crystal & symmetry & case & method & result & measured \\
\hline
Sr$_{2}$GaSi & Amm2 & - & DFT-r2SCAN & density 3.85 g cm⁻³; energy relative to competing phases 3 meV atom⁻¹; cohesive energy (E$_{coh}$) 3.31 eV per atom; electronic density of states at the Fermi level N(E$_{F}$) 0.37 per eV per atom & - \\
Ba$_{2}$SrTeO$_{6}$ & Fm$\bar{3}$m & (210) facet & DFT-r2SCAN & surface energy per unit area 1.13 J/m² & - \\
chervetite (Pb$_{2}$V$_{2}$O$_{7}$) & - & (001) facet & DFT-r2SCAN & E$_{ads}$ of CO (r2SCAN) -0.11 eV; E$_{ads}$ of H$_{2}$O (r2SCAN) -0.51 eV; r²SCAN relative adsorption energy ΔΔE_ads(CO − H$_{2}$O) 0.40 eV & - \\
Mg2Zn3Se5 & I-4m2 & - & r2SCAN+rVV10 & net magnetization 0.00 μB per atom & - \\
MgCoNi & Amm2 & - & DFT-r2SCAN & density 6.05 g cm⁻³; energy relative to competing phases 26 meV atom⁻¹; cohesive energy (E$_{coh}$) 3.75 eV per atom; electronic density of states at the Fermi level N(E$_{F}$) 0.62 per eV per atom & - \\
Ag$_{3}$Sn$_{4}$Se$_{8}$ & C2/m & - & DFT-r2SCAN & cell volume per atom 24.5 A^3/atom & - \\
CuAsSe & Pbcn & - & DFT-HSE06 & calculated lowest direct bandgap 0.63 eV & - \\
K$_{2}$ZnTiO$_{4}$ & Pca2$_{1}$ & - & DFT-r2SCAN & G-modulus 24 GPa; Young modulus 63 GPa & - \\
Sr$_{2}$GeO$_{4}$ & P2$_{1}$/c & - & r2SCANh & calculated energy gap 5.42 eV & - \\
TiNb4C4 & C2/m & (31-2) surface & DFT-r2SCAN & work function φ 3.77 eV & - \\
rock-salt BaSe & Fm-3m & - & DFT-r2SCAN & cell volume per atom 36.7 A^3/atom & volume = 35.94 Å³/atom (diffraction) \\
MgHfO$_{3}$ & R3c & - & derived from HSE06, and from the study of self-trapping (r2SCAN, with the carrier's self-interaction removed), with any spin-orbit correction & calculated band gap (including any spin-orbit correction) minus the self-trapped electron level depth 5.56 eV & - \\